Calculated properties

According to DFT (PBEsol), Pb3O2Se [No. 139] has a ΔH_f of -0.59 eV per atom. According to DFT (PBE), Al3CuCo2Ru2 [No. 10] has a ΔH_f of -0.35 eV per atom. According to SevenNet-l3i5 (machine-learned potential), NbGaRb8O8 [No. 12] has a ΔH_f of -1.44 eV per atom. According to r2SCAN meta-GGA, InPtMn [No. 194] (remark: doubtful: it includes the strain energy of another functional's geometry) has a ΔH_f of -0.50 eV per atom. According to DFT (PBEsol), HgCuAuI4 [No. 16] has a ΔH_f of -0.40 eV per atom. As measured, Cu2GeSe3 (Cc) has a formation enthalpy of -170 kJ/mol (at 298 K, by electromotive force measurements). At the DFT (PBEsol) level, copper germanium selenide [No. 8] shows a ΔH_f of -0.18 eV per atom. At the AM05 level, Hf2ZrNbO8 [Pmm2] (remark: doubtful: it includes the strain energy of another functional's geometry) shows a ΔH_f of -3.33 eV per atom. At the optB88-vdW level, PtZrS4 [No. 13] (remark: doubtful: it includes the strain energy of another functional's geometry) shows a ΔH_f of -1.09 eV per atom.